DFT results

DFT-r2SCAN run on Tm [Fm-3m], (331) surface finished: surface energy = 1.19 J/m2
DFT-r2SCAN run on Sr4In2N [I4_1/amd], (112) facet finished: surface energy = 0.62 J/m2
G0W0@r2SCAN (with r2SCAN's spin-orbit coupling added) run on RbAgZrSeS2 [Cmcm] finished: computed least direct gap by G0W0 with spin-orbit coupling = 1.51 eV, computed excess of the least direct gap over the band gap by G0W0 with spin-orbit coupling = 0.00 eV
DFT-r2SCAN run on V11S21 [R-3] finished: volume = 18.5 Å³/atom
r2SCAN+rVV10 run on HgBe2Te3 [Imm2] finished: volume = 25.9 Å³/atom
r2SCAN+rVV10 run on Na2ZrSnS4 [P2/c], (021) facet finished: surface energy = 0.50 J/m2
r2SCAN+rVV10 run on (AsH3)(H2S)3(As4S4)4 [P1], neutral As vacancy finished: change of the net moment by a vacancy = 1 μB
DFT-r2SCAN run on CsGa4O(OH)3F8 [P1], (20-1) facet finished: surface energy = 0.65 J/m2
PET-OMat, in a cluster expansion on structures that the potential relaxed and DFT didn't run on SmRuGe [P4/nmm], pair: Ge Ru finished: share of antisites at 1000 K by a learned potential's cluster expansion = 0.0 %, ordering energy by a learned potential's cluster expansion = 305 meV per atom
DFT-HSE06 run on Na2(BH4)Cl [P-3m1] finished: computed band gap = 6.69 eV
DFT-r2SCAN run on WN [P6_3/mmc] finished: bulk modulus = 407 GPa; vs experimental value: WN (P-6m2): bulk modulus 383 GPa
DFT-r2SCAN run on RbCuZrS3 [P2_1/m] finished: computed band gap = 0.66 eV; vs experimental value: RbCuZrS3 (Cmcm): band gap 1.44 eV (diffuse reflectance)
RPBE run on Hf5Hg3N3 [P3m1], (0001) facet (remark: on the first side of (0001), next to Hf) finished: energy of H2's fragments side by side in RPBE = -0.08 eV
r2SCAN+rVV10 run on Zn3BeTe4 [I-42m] finished: density = 5.59 g/cm³, energy above competing phases = 6 meV/atom, cohesive energy = 2.88 eV/atom
DFT-r2SCAN run on OsAs2Se [Pnnm] finished: net moment = 0.00 μB/atom
DFT-HSE06 run on Zn3(BO3)2 [P-1] finished: computed band gap = 4.92 eV
r2SCANh run on Ba14AcBi6In6TaO42 [R-3] finished: computed band gap = 2.14 eV
r2SCAN0 run on LiMgSbO4 [I-4] finished: volume = 10.9 Å³/atom
r2SCANh run on Cs2ZrTi3O9 [P6_3/m] finished: energy of formation = -3.19 eV/atom
DFT-r2SCAN run on BeGeN2 [Pbam] finished: energy of formation = -0.76 eV/atom
DFT-r2SCAN run on Ca2WTeO8 [P2/c] finished: density = 5.24 g/cm³, energy above competing phases = 15 meV/atom, cohesive energy = 5.50 eV/atom
DFT-HSE06 run on Y2Bi12ScIrO24 [R-3] finished: computed band gap with spin-orbit coupling = 2.44 eV
r2SCAN+rVV10 run on La4Ni2ThTe8 [I-4] finished: bulk modulus = 56 GPa
r2SCAN+rVV10 run on ZnInGeAs3 [Cm] finished: volume = 24.1 Å³/atom